Computed values

Calculations on Na₂Ca₃NpS₆ (C2/m, no. 12) with DFT (r2SCAN) yield a volume per atom of 22.8 Å³ per atom.

With r²SCAN+U, we obtain for Mg₃Ni₃PtO₈ (R3̄m, no. 166) a volume per atom of 10.0 Å³ per atom.

With DFT (r2SCAN), we obtain for Ti₂CrGe₆ (C222, no. 21) a volume per atom of 15.5 Å³ per atom.

With r²SCAN+rVV10, we obtain for PtOF₂ (Pca2₁, no. 29) a volume per atom of 11.3 Å³ per atom.

With r²SCAN+rVV10, we obtain for C₁₁H₁₅NO₂ (P2₁, no. 4) a volume per atom of 8.2 Å³ per atom.

Calculations on PrCuSn₂ (Cmcm, no. 63) with DFT (r2SCAN) yield a volume per atom of 23.9 Å³ per atom.

Calculations on lithium gadolinium tungstate (P1̄, no. 2) with DFT (r2SCAN) yield a volume per atom of 12.6 Å³ per atom.

With r²SCAN+rVV10, we obtain for CsHgNpS₃ (Cmcm, no. 63) a volume per atom of 29.2 Å³ per atom.

With r²SCAN+U, we obtain for AuV2O6 (P-1) a volume per atom of 13.6 Å³ per atom.

With DFT (r2SCAN), we obtain for Ba2Ag5Au3 (Ibam) a volume per atom of 24.5 Å³ per atom.

Calculations on CuSn(BO₃)₂ (P1̄, no. 2) with DFT (r2SCAN) yield a volume per atom of 9.7 Å³ per atom.

With DFT (r2SCAN), we obtain for VFe6Si (P4/mmm) a volume per atom of 11.6 Å³ per atom.

With DFT (r2SCAN), we obtain for ZrPdSi (Pnma, no. 62) a volume per atom of 16.4 Å³ per atom.

With DFT (r2SCAN), we obtain for La₅Rh₂Ga (I4/mcm, no. 140) a volume per atom of 27.8 Å³ per atom.

Calculations on Sr₁₂MgGa₆ (Im3̄, no. 204) with DFT (r2SCAN) yield a volume per atom of 39.1 Å³ per atom.

With DFT (r2SCAN), we obtain for SrLaZn₂ (P4/mmm, no. 123) a volume per atom of 27.9 Å³ per atom.

Calculations on MgNiZn (Imma, no. 74) with DFT (r2SCAN) yield a volume per atom of 14.2 Å³ per atom.

Calculations on nickel disilicide (Cmce, no. 64) with DFT (r2SCAN) yield a volume per atom of 12.6 Å³ per atom. When NiSi2 (Fm-3m) is measured, the volume is 13.17 Å³/atom (diffraction).

Calculations on HfTi2Ta (P4/mmm) with DFT (r2SCAN) yield a volume per atom of 19.0 Å³ per atom.

Calculations on Nb₃ZnC₂ (P6₃/mmc, no. 194) with DFT (r2SCAN) yield a volume per atom of 13.5 Å³ per atom.

With DFT (r2SCAN), we obtain for SrZn₂Ge₂ (I4/mmm, no. 139) a volume per atom of 20.5 Å³ per atom.

With DFT (r2SCAN), we obtain for SrRhF₆ (R3̄, no. 148) a volume per atom of 15.4 Å³ per atom.

Calculations on Ba2Sb2Se5 (P21) with r²SCAN+rVV10 yield a volume per atom of 31.4 Å³ per atom.

With DFT (r2SCAN), we obtain for Ca₆Pd₃Au (P2₁/m, no. 11) a volume per atom of 27.5 Å³ per atom.

Calculations on Pd12CuAu3 (P4/mmm) with DFT (r2SCAN) yield a volume per atom of 15.2 Å³ per atom.

With r²SCAN+rVV10, we obtain for Mg(ClO₄)₂·2H₂O (C2/m, no. 12) a volume per atom of 10.7 Å³ per atom.

Calculations on RaCoF₆ (C2/m, no. 12) with r²SCAN+U yield a volume per atom of 14.3 Å³ per atom.

Calculations on SrCuGe₂ (Cmcm, no. 63) with DFT (r2SCAN) yield a volume per atom of 20.7 Å³ per atom.

With DFT (r2SCAN), we obtain for Mg₆CuSi (Amm2, no. 38) a volume per atom of 19.5 Å³ per atom.

With DFT (r2SCAN), we obtain for Zr₅CoSb₃ (P6₃/mcm, no. 193) a volume per atom of 20.7 Å³ per atom.

With r²SCAN+rVV10, we obtain for C₆H₁₀Cl₆O₂ (P2₁/c, no. 14) a volume per atom of 12.7 Å³ per atom. When it is measured, the volume is 13.82 Å³/atom (200 K, diffraction).

With DFT (r2SCAN), we obtain for BaCaGa₂ (Pnma, no. 62) a volume per atom of 32.1 Å³ per atom.